With MACE-MPA-0 (machine-learned potential), we obtain for trigonal Sc2AlGaSb4 (P3m1, trigonal) (remark: without LO-TO splitting) a highest optical phonon frequency at Γ of 258 1/cm.
Calculations on trigonal MoSiC2 (P3m1, trigonal) (uniaxial strain ∥ [0001]: +3%, transverse dimensions constant) with PBEsol (remark: without LO-TO splitting) yield a highest optical phonon frequency at Γ of 763 1/cm.
With PBEsol, we obtain for cubic Hf3InN4 (Pm-3m, cubic) (remark: without LO-TO splitting) a highest optical phonon frequency at Γ of 474 1/cm.
With PBEsol, we obtain for cubic MoCo3 (Pm-3m, cubic) (with the lattice vectors of TaCo3) (remark: without LO-TO splitting) a highest optical phonon frequency at Γ of 224 1/cm.
Calculations on InGaPSb (Pmm2) (-1.6% biaxial strain in the (001) plane) with PBE (remark: without LO-TO splitting) yield a highest optical phonon frequency at Γ of 296 1/cm.
Calculations on orthorhombic Pb3ZrHf2O9 (Cmm2, orthorhombic) with MACE-MPA-0 (machine-learned potential) (remark: without LO-TO splitting) yield a highest optical phonon frequency at Γ of 718 1/cm.
With PBE, we obtain for GaTaC2 (P63mc) (remark: without LO-TO splitting) a highest optical phonon frequency at Γ of 793 1/cm.
With PET-OMAD-S (machine-learned potential), we obtain for monoclinic ordered Ge0.75Si0.25 (C2/m, monoclinic) (biaxial ε_∥ = +0.8%, (100) plane) (remark: without LO-TO splitting) a highest optical phonon frequency at Γ of 437 1/cm.
With PBEsol, we obtain for YSc2AlN4 (P2/m) (remark: without LO-TO splitting) a highest optical phonon frequency at Γ of 686 1/cm.
Calculations on tetragonal ordered ZnS0.5Se0.5 (P-4m2, tetragonal) (biaxial ε_∥ = +2.4%, (110) plane) with revPBE+D3 (remark: without LO-TO splitting) yield a highest optical phonon frequency at Γ of 302 1/cm.
With PBE, we obtain for cubic CsS2O6 (Fd-3m, cubic) (remark: without LO-TO splitting) a highest optical phonon frequency at Γ of 716 1/cm.
Measurements on AlAs (zinc blende, F-43m) find a highest zone-centre phonon of 363 cm⁻¹ (Raman). Calculations on WZ aluminum arsenide with GFN1-xTB (tight binding) (remark: without LO-TO splitting) yield a highest optical phonon frequency at Γ of 343 1/cm.